Benchmark for BaCuSF (P4/nmm)

Lattice constant c: calculated: PBE 9.106 Å; LDA 8.867 Å; PBEsol 8.952 Å; r2SCAN 9.071 Å; PBE0 9.052 Å; PBE+D3 9.009 Å; optB86b-vdW 8.982 Å; LAK 9.173 Å; BLYP 9.274 Å; rev-vdW-DF2 8.999 Å; rVV10 9.076 Å; vdW-DF-cx 8.949 Å; revTPSS 9.006 Å; HSE06 9.061 Å | lab: 9.033 Å
Lattice constant a: calculated: vdW-DF3-opt2 4.082 Å; LDA 3.982 Å; revPBE+D3 4.053 Å; B3LYP 4.187 Å; HSE06+D3 4.044 Å; PBEsol 4.037 Å; revTPSS 4.074 Å; r2SCAN 4.092 Å; PBE 4.122 Å; optB86b-vdW 4.085 Å; MS2 4.075 Å; PBE0 4.113 Å; LAK 4.151 Å; HSE06 4.115 Å | lab: 4.123 Å
Band gap: calculated: r2SCAN 1.86 eV; HSE06+D3 2.78 eV; revPBE 1.66 eV; PBE 1.61 eV; B3LYP 3.18 eV; DD-r²SCANH with spin-orbit coupling, on the r²SCAN structure 3.30 eV; mBJ, on the r²SCAN structure 2.23 eV; PBE0 3.47 eV; LC-ωPBE, on the r²SCAN structure 7.57 eV; r²SCAN with spin-orbit coupling, on the r²SCAN structure 1.84 eV; HSE06 2.76 eV; LDA 1.44 eV; vdW-DF2 1.40 eV; B3LYP, on the r²SCAN structure 3.18 eV | lab: 3.2 eV (P4/nmm, 298 K, bulk, undoped)